Simulation summary

* rhombohedral bismuth triiodide: vdW-DF3-opt2 mean atomic volume 42.2 Å^3/atom [measured: volume 42.23 Å³/atom (diffraction)]